Simulation summary

Compound, Space group, System, Functional, Remark, Average volume per atom [Å^3/atom], experiment
trigonal ScTiN2, P3m1, -, DFT-PBEsol, -, 10.1, -
Al2PAs, P-4m2, -, GFN1-xTB (tight binding), -, 21.5, -
monoclinic Cd3ZnS3Se, Pm, +0.75% [010] uniaxial strain, DFT (r2SCAN), -, 24.8, -
tetragonal P2Pd, I4/mmm, -, r²SCAN+rVV10, -, 15.2, -
CuAu-I-type Ga2SbAs, -, -, SevenNet-0 (machine-learned potential), -, 26.7, -
trigonal ScTaS2Te2, P3m1, -, PBE+D3(BJ), -, 23.5, -
rhombohedral TiNbC2, R-3m, -, PET-OMAD-S (machine-learned potential), -, 10.5, -
cubic EuBaHfTiO6, F-43m, -3% (001) biaxial strain, DFT-PBE, -, 12.9, -
SnSi3Ge4, P3m1, -, GFN1-xTB (tight binding), -, 24.3, -
tetragonal Zn4SeTe3, P4mm, -, DFT (LDA), -, 24.9, -
rhombohedral Sc4AlN5, R-3m, -, DFT-PBEsol, -, 10.6, -
orthorhombic Sr2Ca2As2O, Imm2, -, DFT-PBEsol, -, 24.5, -
orthorhombic HfTi2N3, Immm, -, SevenNet-0 (machine-learned potential), -, 10.4, -
monoclinic Ti2W3Cu, C2, at 3 GPa, DFT-PBEsol, -, 15.1, -
monoclinic Ga2InBN4, Cm, -, DFT-PBEsol, -, 10.8, -
monoclinic Au2Ni3Sn2, Cm, -, MACE-MPA-0 (machine-learned potential), -, 17.1, -
tetragonal CoNi4Al5, P4/mmm, -, EAM (force field), -, 11.4, -
tetragonal MnFeNi, I4mm, -1.5% (001) biaxial strain, DFT-PBEsol, doubtful, 10.3, -
ZrSn3O8, P3m1, -, rigid-ion Morse (force field), -, 30.0, -
MnP-type NiSi, Pnma, -2.4% biaxial strain in the (001) plane, DFT-PBEsol, -, 11.6, unstrained NiSi (Pnma): volume = 12.10 Å³/atom (diffraction)
InSbTe3, Cc, -, DFT-PBE, -, 38.5, -
hexagonal K3Sb, -, at 3 GPa, vdW-DF-cx, -, 36.0, K3Sb (P63/mmc) at ambient pressure: volume = 42.02 Å³/atom (diffraction)
Ni3Cu3Sn2, R3m, at 1.5 GPa, WC, -, 13.2, -
hexagonal TaNbN2, P-6, +3% [0001] uniaxial strain, PET-OMAD-S (machine-learned potential), -, 11.5, -